Computed values

[r2SCAN+D4] C12H6N2O2S (space group P21/c), at 4 GPa: V/N = 9.1 Å3/atom [observed: C12H6N2O2S (P21/c) at ambient pressure: volume = 10.99 Å³/atom (120 K, diffraction)]
[DD-RSH-CAM] triclinic C₁₉H₁₄F₆N₂ (space group P-1, triclinic), P = 0.5 GPa: calculated minimum direct energy gap = 4.539 eV
[DFT (r2SCAN)] tetragonal Al₄Ir₅Hf (space group P4/mmm, tetragonal), under uniaxial strain of +1.5% in the [001] direction: V/N = 14.2 Å3/atom
[PET-OMat-S (machine-learned potential)] orthorhombic RuW₂Ta₃ (space group Cmmm, orthorhombic): compression modulus = 246 GPa
[HSEsol] orthorhombic ordered YSc₀.₅Ga₀.₅N₂ (space group Pmm2, orthorhombic): calculated E_gap = 1.53 eV
[r2SCAN+rVV10] C34H20F4O2 (space group P-1) (remark: doubtful): hole effective mass (harmonic mean over directions) = 2.090 m_e
[r2SCAN-L] tetragonal ordered ScHf₂.₅Zr₀.₅N₄ (space group I4/mmm, tetragonal), under biaxial strain of -1% in the (110) plane: electronic density of states near the Fermi level (within about 0.4 eV) = 0.284 states/eV per atom
[DD-r2SCANH] orthorhombic BeSiN2 (space group Pna21): calculated minimum direct energy gap = 7.615 eV
[r2SCAN+rVV10] orthorhombic MgTeMoO₆ (space group P2₁2₁2, orthorhombic): unit-cell parameter a = 5.017 Å, unit-cell edge length b = 5.248 Å, lattice parameter c = 8.794 Å, ρ_calc = 4.932 g/cm^3, mean NN distance = 1.844 Å, shortest bond length from Mo to its first coordination sphere = 1.714 Å [observed: a = 5.038, b = 5.269, c = 8.899 Å (on the paper's own axes)]
[DFT (PBEsol)] Cs4Se2TeS3 (space group Cc), P1 order with 38% unlike pairs (remark: doubtful: a label or description may not fit the structure that was computed): heat of formation = -0.82 eV atom⁻¹
[r2SCAN+D3(BJ)] rhombohedral IrCdF₆ (space group R-3, rhombohedral): net magnetic moment μ = 0.12 μB/atom
[DFT (PBEsol)] monoclinic Cu₂CaSiSe₃Te (space group Cm, monoclinic), ordering with Cm symmetry, 44% of pairs unlike: conduction-band effective mass = 0.16 m_e
[DFT (r2SCAN)] trigonal V₂O (space group P-3m1, trigonal): electronic density of states near the Fermi level (within about 0.2 eV) = 0.660 states/eV per atom, ⟨v_F⟩ = 2.551 10⁵ m/s
[vdW-DF3-opt2] Y2Re2CSi2 (space group C2/m), at 6 GPa: calculated E_gap = 0.00 eV
[MACE-MPA-0 (machine-learned potential)] hexagonal Ir₃PuB₂ (space group P6/mmm, hexagonal), under biaxial strain of +1.6% in the (0001) plane: lowest zone-center optical phonon frequency (negative if imaginary) = 67.17 cm-1
[PET-MAD-S 1.6 (machine-learned potential)] cubic ordered Nb₃As₀.₇₅P₀.₂₅ (space group Fm-3, cubic): longitudinal wave speed c_L in a polycrystal = 5.537 km s⁻¹, polycrystalline transverse sound velocity = 3.140 km s⁻¹, Θ_D (elastic) = 406.6 K